1. KCrS2 in R-3m, no. 166: DFT-PBEsol total magnetic moment per atom 0.75 μB per atom
2. perovskite SrFeO3, ferromagnetic configuration: PW91 total magnetic moment per atom 0.69 μB per atom [experimental value: SrFeO3 (Pm-3m): saturation moment per atom = 0.7 μB (in a saturating field, 4 K, pulsed-field magnetization along [111])]
3. FeGaO2Cl2, sheet, on the lattice of FeAlO2Cl2: DFT-PBEsol total magnetic moment per atom 0.66 μB per atom
4. NiZnVO4 in Cmcm, no. 63: DFT (r2SCAN) total magnetic moment per atom 0.00 μB per atom
5. ReMn2O6 in P4_2/mnm, no. 136: DFT (r2SCAN) total magnetic moment per atom 1.00 μB per atom
6. VSeNbO6 in Ima2, no. 46: DFT (r2SCAN) total magnetic moment per atom 0.00 μB per atom
7. CsCl-type VFe: SCAN (remark: doubtful) total magnetic moment per atom 0.35 μB per atom [experimental value: saturation moment per atom = 0.49 μB (CuZn type, 0 K, ordered state)]
8. Co2NBr in P3m1, no. 156: DFT-PBE (remark: doubtful) total magnetic moment per atom 0.24 μB per atom
9. KNa4MnO4 in Pmn2_1, no. 31: PBE+U total magnetic moment per atom 0.40 μB per atom
10. LiCdVO4 in P4322: DFT (r2SCAN) total magnetic moment per atom 0.00 μB per atom
11. NiCoAl in F-43m, no. 216, (001) plane strained biaxially by -2.25%: vdW-DF-C09 total magnetic moment per atom 0.35 μB per atom
12. K3CoTi7O17 in Cm, no. 8: PBE+U total magnetic moment per atom 0.00 μB per atom
13. FeCoB in Ima2, +1.5% biaxial strain in the (001) plane: DFT (LDA) total magnetic moment per atom 0.92 μB per atom
14. TaVO4 in Cmmm: DFT-PBE total magnetic moment per atom 0.33 μB per atom
15. CdFeO2 in P4/mmm, no. 123: revPBE total magnetic moment per atom 0.79 μB per atom
16. MoCo2 in Fd-3m, on the lattice of NbCo2: DFT-PBEsol total magnetic moment per atom 0.60 μB per atom